Simulation summary

Hg3SiF6 in P2/m
functional: rev-vdW-DF2
average volume per atom: 17.7 Å3/atom

Na2PdCl4 in Cmmm
functional: DFT-HSE06
theoretical band gap: 1.80 eV

Ba2BiTaO6 in C2/m
functional: DD-r2SCANH with spin-orbit coupling
theoretical band gap: 3.49 eV
experiment: Ba2BiTaO6 (R-3): band gap = 3.2 eV (film, 40 nm, optical absorption)

K2GeF6 in P-3m1
functional: r2SCAN, of the electrons alone, at long wavelengths
refractive index (RI): 1.424
birefringence δ: 0.012
experiment: refractive index = 1.383 (single crystal, at 589 nm, in the basal plane)

Zr4Nb5WAl2 in Amm2
functional: r2SCAN with the coupling to phonons
electronic heat capacity coefficient γel (r2SCAN functional): 115.78 mJ/(mol K²)

Pd2GaSb in Pmn21
functional: DFT (LDA)
formation energy from the elements: -0.54 eV atom⁻¹

SrMg2Ir2 in I4/mmm
functional: DFT-r2SCAN
magnetic moment per atom: 0.00 μ_B/atom

Ir2AlGe2 in P-3m1
functional: DFT-PBEsol
bulk resistivity at room temperature: 15.9 μΩ cm

NaPb3SbS5 in P1
functional: r2SCAN+rVV10
magnetic moment per atom: 0.00 μ_B/atom

CsAuO in I4/mmm
functional: G0W0 with spin-orbit coupling
theoretical band gap: 2.83 eV

YGa3 in Pm-3m
functional: DFT-r2SCAN
hyperbolic window width ΔE: 0.00 eV
chroma C*: 2
CIELAB L*: 88
a*: -2
b*: 0.00
plasma energy (minimum over polarisation directions): 7.17 eV

WMo2Te6 in R3m
functional: a calculation of effective masses (r2SCAN on HSE06+D3's structure, without spin-orbit coupling)
avg. mh*: 1.94 m_0
DOS effective mass of electrons mde: 1.43 m_0
smallest principal value of the conduction-band effective mass tensor: 0.39 m_0
electron effective mass in the heaviest direction: 0.46 m_0
splitting between the lowest and next conduction bands at the conduction band minimum: 0.57 eV
hole density-of-states effective mass: 2.02 m_0

Th2AlBi in Fm-3m
functional: DFT-r2SCAN
formation energy from the elements: -0.23 eV atom⁻¹

rock-salt PbSe in Fm-3m
functional: r2SCAN+rVV10
lowest optical phonon frequency: 44 cm-1
highest phonon frequency at Γ with the non-analytical term correction: 148 cm-1

Li3As in P63/mmc
functional: r2SCAN with independent particles and r2SCAN's gap, where absorption reaches 1 per μm
remark: by direct transitions alone, 1.43 eV above the indirect gap
threshold energy hν for an absorption coefficient of 1 per micron: 2.48 eV

CaMgCu2Ge2 in P4/nmm
functional: DFT-PBEsol
ρ: 5.23 g/cm^3
DOS at EF: 0.42 per eV per atom